melilite-type Pr2Be2GeO7: calculated and measured properties

Volume
- calculated, r2SCAN meta-GGA: 11.94 Å³/atom
- measured: 11.87 Å³/atom (diffraction)